Calculated properties

DFT-HSE06 predicts that substitutional Sc on the Mg site in chalcopyrite magnesium silicon phosphide (1 in 16) (remark: doubtful: the k-mesh, or the interpolation on it, may be too coarse) has a theoretical largest E_g near the Fermi energy of 1.716 eV and a largest atomic spin magnetic moment of 0.035 μ_B. As measured, undoped MgSiP2 (chalcopyrite, I-42d) has a band gap of 2.34 eV (UV-vis-NIR transmittance).
DFT-PBEsol predicts that a monoclinic SrTeF6(100) slab (C2/m) (8.9 Å film) has a theoretical direct band gap of 4.843 eV.
BEEF-vdW gives a neutral H interstitial in Ti2Hf3C3N2 (R3m) (40-atom cell, from the pure elements) (remark: doubtful: it includes the strain energy of another functional's geometry) a defect formation energy of 1.54 eV.
rev-vdW-DF2 gives substitutional Zr on the Hf site in tetragonal Hf2Ge (I4/mcm) (1 in 16) a density of states within about 0.4 eV of the Fermi energy of 0.455 states/eV per atom.
DFT-r2SCAN predicts that a tetragonal SrMg2PtSi(100) slab (I4mm) (6.6 Å film) has a density of states within about 0.2 eV of the Fermi energy of 0.571 states/eV per atom.
DFT-r2SCAN predicts that Rh substituting for Bi in La2BiO2 (I4/mmm) (1 in 5) has an a of 4.090 Å, a c of 14.21 Å, an average distance from the dopant site to its 20 nearest neighbors of 4.036 Å and a relative variation of the volume per atom of 0.476 %.
DFT-r2SCAN gives a neutral Zn vacancy (8-fold site) in Ba2Pt3Zn6 (P31m) (33-atom cell, from the pure elements) (remark: doubtful) a defect formation energy of 0.74 eV.
r2SCAN+SOC predicts that a hexagonal Sc3PtGa5(10-10) slab (P-62m) (5.7 Å film) has a work function of 3.85 eV.